When BaB2S4 (space group Cc) is calculated with r2SCAN+rVV10, the G is 20 GPa and the modulus of elasticity in tension is 50 GPa.

When Ca2BN2Cl (space group Pnma) is calculated with DFT (r2SCAN), the mean atomic volume is 16.9 Å³ per atom. Measurements on Ca2BN2Cl (Pnma) find a volume of 16.94 Å³/atom (diffraction).

When Rb2PbS2 (space group P21/c) is calculated with r2SCANh, the calculated band gap is 2.43 eV.

When wolframite-type NiWO4 is calculated with hybrid DFT (HSE06), the mean atomic volume is 10.7 Å³ per atom. As measured, it has a volume of 10.65 Å³/atom (diffraction).